Within PBEsol, SiO2 in Ima2, No. 46 is found to have a cell parameter a of 9.872 Å, a cell parameter along the b axis of 8.574 Å and a unit-cell parameter c of 5.119 Å.
the ordered Sn0.25Si0.25Ge0.5(11-20) surface in R3m, No. 160 (8.2 Å thick hydrogen-passivated film) was studied in PBE+D3, where its ionization potential equals 4.5 eV.
When WTe2 (Pmn21) is measured, the formation enthalpy is -38 kJ/mol (single crystal, 298.15 K, fluorine combustion calorimetry). Within PET-MAD-S 1.6 (machine-learned potential), 2H-WTe2 in P63/mmc, No. 194 (remark: doubtful: it includes the strain energy of another functional's geometry) is found to have an enthalpy of formation of -0.1 eV atom⁻¹.
Within PBEsol, TiCo2Al in P4/mmm, No. 123 is found to have a cell volume per atom of 12 Å³ per atom.
TaNbO5 in Pmc21 was studied in r2SCAN (remark: doubtful), where its mean NN distance equals 1.944 Å.
Within MACE-MPA-0 (machine-learned potential), ordered MgGe0.5Sn0.25Si0.25N2 in P1, No. 1 is found to have a cell volume per atom of 12 Å³ per atom.
Within PET-MAD-S 1.6 (machine-learned potential), the (11-20) surface of Si2CGe in P3m1 (3.5 Å film) is found to have a specific surface energy of 0.5 J/m².
Within MACE-MPA-0 (machine-learned potential), the (100) surface of MnP-type PdGe in Pnma (11.7 Å film) is found to have a specific surface energy of 1.3 J/m².
Experiment gives Cu2O (Pn-3m) a shear modulus of 10.3 GPa (Cu2O type, 293 K, Hill average from single-crystal elastic constants, ultrasonic pulse), a Young's modulus of 30.12 GPa (cuprite, 293 K), a C11 of 116.5 GPa (pulse-echo), a C12 of 105 GPa, a C44 of 12.1 GPa (pulse-echo) and a Poisson's ratio of 0.453 (Cu2O type, 293 K, Hill average from single-crystal elastic constants, ultrasonic pulse). Within MACE-MPA-0 (machine-learned potential), cuprite (Cu2O) is found to have a Voigt–Reuss–Hill shear modulus of 8.61 GPa, a modulus of elasticity (Hill average) of 25.19 GPa, a C11 of 130.9 GPa, a C12 of 107.3 GPa, a C44 of 6.95 GPa and an isotropic Poisson ratio (VRH) of 0.464.
When SnO (P4/nmm) is measured, the band gap is 0.7 eV. SnO in Pmn21, No. 31 was studied in HSE06@PBE, where its computed energy gap equals 2.0 eV.
A Sr dopant on a Cs site (7-fold site) in Cs2SnSe3 in C2/m, No. 12 (x_Sr = 8.33%) was studied in r2SCAN, where its net magnetic moment of the simulation cell (spin only) equals 0.999 μB and its largest single-site spin moment (m_max) equals 0.185 μB.
Be3LaYAs4 in P-6m2, No. 187 was studied in PBEsol, where its enthalpy of formation equals -0.5 eV atom⁻¹.
The (11-20) surface of BeSnAs2 in R3m (4.0 Å film) was studied in LDA, where its electron affinity χ equals 4.7 eV.
ordered Ga0.25Al0.75P0.25As0.75 in R3m, No. 160 was studied in PBE+D3(BJ) (remark: doubtful: it includes the strain energy of another functional's geometry), where its enthalpy of formation equals -0.4 eV atom⁻¹.
When InSb (zincblende, F-43m) is measured, the formation enthalpy is -29.3 kJ/mol (298 K). wurtzite InSb in P63mc was studied in PET-OMat-S+D3(BJ) (machine-learned potential), where its enthalpy of formation equals 0.0 eV atom⁻¹.
Within PET-MAD-S 1.6+D3(BJ) (machine-learned potential), neutral Se on the S site (site 4 of 6) in ordered Hf0.75Zr0.25S1.5Se0.5 in Cm, No. 8 (24-atom simulation cell, with respect to the elemental phases) is found to have a formation energy E_f of 0.5 eV.
Na2BrF in P4/mmm, No. 123 was studied in vdW-DF-cx, where its bulk modulus B_0 equals 27 GPa.
The neutral Zr vacancy (site 1 of 3) in ordered Hf0.25Zr0.75N in C2/m, No. 12 (32-atom simulation cell, with respect to the elemental phases) was studied in PET-MAD-S 1.6 (machine-learned potential), where its formation energy E_f equals 2.5 eV.
the PdNiGeSi(100) surface in Pmn21, No. 31 (film thickness 8.4 Å) was studied in PBE, where its DOS within ~0.2 eV of E_F equals 0.458 states/eV per atom.
Within PET-OMat-S (machine-learned potential), a S dopant on a P site (next to 6 Nb) in TaNb5As3P3 in C2, No. 5 (1 out of 9) is found to have a substitution energy of -0.1 eV.
Within PBE, a P dopant on an O site (next to 1 Si) in HfSn2SiO8 in Cmmm, No. 65 (1 out of 16) is found to have a net magnetic moment of the simulation cell (spin only) of 1 μB and a largest single-site spin moment (m_max) of 0.879 μB.
Within PBE, the (110) surface of orthorhombic CrVO4 in Cmcm (4.6 Å film) is found to have an electron affinity χ of 6.1 eV.
The (100) surface of Pb2SSe in P4/nmm (4.3 Å film) was studied in HSE06@PBE, where its electron affinity χ equals 3.0 eV.
Within PBE, an As dopant on a Te site in rocksalt PbTe in Fm-3m, No. 225 (1 out of 16) is found to have a substitution energy of 1.5 eV.